DFT results

formula & space group & case & method & mean atomic volume [Å³ per atom] & experiment \\
\hline
tantalum & Pm-3n & - & r²SCAN+rVV10 & 18 & Ta (P-421m): volume 18.44 Å³/atom (295 K, diffraction) \\
Cu2MgSiSe4 & Pmn2_1 & - & r²SCAN+rVV10 & 22 & volume 21.98 Å³/atom (293 K, diffraction) \\
Cd3BeTe4 & I-42m & - & r²SCAN & 32 & - \\
Tb2FeSi2 & C2/m & - & r²SCAN+rVV10 & 19 & volume 19.24 Å³/atom (diffraction) \\
BaBi2O4 & C2/m & - & r²SCAN & 22 & - \\
Ba3SrTa2O9 & P-3m1 & - & HSE & 16 & Ba3SrTa2O9 (P63/mmc): volume 16.34 Å³/atom (diffraction) \\
Ti8CN4 & P-4m2 & - & GGA-PBEsol & 11 & - \\
Ti47In16Sb & Cm & - & r²SCAN & 18 & - \\
Sc4SbTe3 & I4/mmm & - & r²SCAN+rVV10 & 25 & - \\
Pr2CrN3 & Immm & - & r²SCAN+rVV10 & 15 & - \\
Ti2CCl2 MXene & - & - & r²SCAN & 16 & - \\
Sr5CaO6 & C2/m & - & r²SCAN & 17 & - \\
K2AuSb & Cmcm & - & r²SCAN+rVV10 & 33 & - \\
Er2FeIr3 & P6_3/mmc & - & r²SCAN & 17 & - \\
AgPt2Se3 & P-3m1 & - & r²SCAN & 21 & - \\
Sc3GaO6 & Ia-3 & ISPIN = 1 & r²SCAN+rVV10 & 11 & - \\
pseudobrookite magnesium dititanate & - & - & r²SCAN+rVV10 & 11 & volume 11.37 Å³/atom (diffraction) \\
BaPt2SnBi & P2_1/m & - & r²SCAN+rVV10 & 25 & - \\
BeGa2O4 & P21/m & - & r²SCAN & 11 & - \\
cubic BaTiO3 & Pm-3m & - & r²SCAN & 13 & volume 12.87 Å³/atom (diffraction) \\
Y5Ru2 & C2/c & - & r²SCAN & 26 & - \\
Fe5Co2 & R-3m & - & OFR2 & 11 & - \\
BaSr7Al12O24Se2 & R3m & - & HSE & 18 & - \\
Be7TlSn8As16 & I-4 & - & r²SCAN & 23 & - \\